First-principles data

PET-OMat-S (machine-learned potential) gives CsRbLa2Si8 (space group C2) a volume per atom of 24.3 Å³/atom. PBE+D3(BJ) predicts that alpha-Bi2SeO5 (space group Aem2) has a cell length a of 11.39 Å, a lattice parameter b of 16.42 Å and a unit-cell parameter c of 5.524 Å. Experimentally, Bi2SeO5 (Aem2) has a = 11.425, b = 16.244, c = 5.487 Å (293 K, diffraction, on the paper's own axes). DFT-PBEsol predicts that a neutral N monovacancy (V(N)) (next to 3 Al and 1 In) in monoclinic Al3 Ga1 In2 N6 (space group Cm) (36-site supercell) (remark: doubtful) has a net spin magnetisation per cell of 0.182 μ_B and a maximum atom-resolved spin moment of 0.006 μ_B. MACE-MPA-0 (machine-learned potential) predicts that the (110) face of tetragonal titanium orthosilicate (space group I41md) (film thickness 6.6 Å) has an E_surf of 0.74 J/m2.